First-principles data

PBE gives Fe2Co6NiSi3 (I4/mmm, no. 139) (+2% uniaxial deformation along [100]) a net magnetic moment of 1.0 μB/atom.
PBEsol predicts that Mg4Zn3O7 (C2/m, no. 12) (ordered, space group C2/m, 52% unlike pairs) has a formation energy of -2.2 eV/atom.
PBEsol predicts that Si5C3Ge2 (P3m1, no. 156) has a lattice constant a of 3.060 Å, a lattice constant c of 16.66 Å, a density of 3.954 g/cm³ and a mean distance to the nearest neighbour of 2.087 Å.
PBE+D3(BJ) gives TiSn2S4Se2 (P-3m1, no. 164) (+1.6% equibiaxial strain in (0001), other strain components zero) (remark: doubtful: the gap is so narrow that the bands may be inverted) a hole mass (harmonic mean over directions) of 0.702 m_e.
r2SCAN gives SnSi3Ge4 (P-4m2, no. 115) a calculated band gap of 0.4 eV.
PET-OMAD-S (machine-learned potential) predicts that SnSi7 (P-43m, no. 215) (biaxial ε∥ = +1%, (001) plane) has an energy relative to the unstrained cell of 1.601 meV/atom and a mean in-plane stress, positive in tension of 1.157 GPa.
PBE gives Ta2RuN3 (P-62m) a volume of 11 Å³/atom.
PBEsol predicts that La2Ni8AlGa (P-6m2, no. 187) (applied [1-100]–[0001] shear of +4.5%) has a mean distance to the nearest neighbour of 2.466 Å, a shortest distance from Ga to its first shell of neighbours of 2.376 Å and a longest distance from Ga to its first shell of neighbours of 2.500 Å.
LDA predicts that Zr2Se3Te (Cm, no. 8) (biaxial ε∥ = +0.5%, (100) plane) has a density of states within about 0.2 eV of the Fermi level of 0.139 states/eV per atom, an energy relative to the unstrained cell of 0.420 meV/atom and a mean in-plane stress, positive in tension of 0.582 GPa.
HSE06 gives WMoO6 (Pm, no. 6) a calculated band gap of 2.6 eV.
PBE gives In2GeSiO7 (Cm) (+6.75% shear strain between [001] and [010]) a calculated smallest direct gap of 2.572 eV.
In the lab, unstrained SiO2 (quartz, P3121) shows a band gap of 9.0 eV (approximate). HSE06@PBE predicts that SiO2 (C2221, no. 20) (+2% equibiaxial strain in (001), other strain components zero) has a calculated band gap of 7.4 eV.
SevenNet-0 (machine-learned potential) predicts that Ru2Co2CuAl3 (P2/m, no. 10) has a lowest optical phonon at the zone centre (negative if imaginary) of 90.23 cm⁻¹.
PBE predicts that NaNbS2 (P63/mmc, no. 194) (remark: without LO-TO splitting) has a highest zone-center phonon frequency of 406 cm-1.
PBE gives Si2CN4 (Aea2, no. 41) (biaxial ε∥ = +2%, (001) plane) a longest distance from Si to its first shell of neighbours of 1.765 Å and a strain normal to the (001) plane of -1.086 %.
PBE gives TiTaSi2 (Pm) (remark: without LO-TO splitting) a highest zone-center phonon frequency of 393 cm-1.
PBEsol gives Pb3HfTi2O9 (P4mm, no. 99) a volume of 13 Å³/atom.
Experimentally, K (Im-3m) has a volume of 75.62 Å³/atom (diffraction). PBE gives bcc K a volume of 74 Å³/atom.
PBEsol gives Li2MgSb (P63/mmc, no. 194) a lowest optical phonon at the zone centre (negative if imaginary) of -127.3 cm⁻¹.
r2SCAN gives Ga2AlSb3 (I-4m2, no. 119) a transverse speed of sound in a polycrystal of 2.587 km/s and an elastic Debye temperature of 277.9 K.
PBEsol gives Fe2Pt3PdNi2 (Pmm2, no. 25) (-0.8% uniaxial deformation along [001]) a density of states within about 0.2 eV of the Fermi level of 0.922 states/eV per atom, a spin polarisation near the Fermi level of -52.37 %, a largest spin moment on one atom of 3.096 μB, an energy relative to the unstrained cell of 0.495 meV/atom and a uniaxial stress, positive in tension of -1.375 GPa.
r2SCAN predicts that LuH2Cl (P6/mmm) (remark: doubtful: the gap is so narrow that the bands may be inverted) has a mean electron effective mass of 0.57 m_e.
As measured, unstrained Fe0.5Ni0.5 (alloy, Fm-3m) has an ordered moment of 2.6 μB (for Fe, neutron diffraction and magnetometry). PBEsol predicts that NiFe (C2/m, no. 12) (biaxial ε∥ = -1.5%, (100) plane) has a density of states within about 0.2 eV of the Fermi level of 0.872 states/eV per atom, a mean Fermi velocity of 3.011 10⁵ m/s, a spin polarisation near the Fermi level of -61.36 % and a largest spin moment on one atom of 2.631 μB.
r2SCAN gives Fe2Ni (P-3m1, no. 164) a volume of 11 Å³/atom.